* manganese platinum silicide (MnPt$_6$Si) (space group P4/mmm, No. 123): DFT (PBEsol) (remark: not the ground state) volume per atom 14 Å^3/atom
* Cr-Co-Tl compound Cr$_2$CoTl (space group Fm-3m, No. 225): SevenNet-l3i5 (machine-learned potential) volume per atom 15 Å^3/atom
* Y$_2$Bi$_2$PCl (space group P3m1, No. 156): r²SCAN+D3(BJ) volume per atom 29 Å^3/atom
* manganese rhodium germanide (MnRhGe) (space group P-62m, No. 189), under uniaxial strain of -2% in the [1-100] direction: DFT (PBEsol) volume per atom 14 Å^3/atom [experimental value: unstrained MnRhGe (Ima2): volume = 14.71 Å³/atom (diffraction)]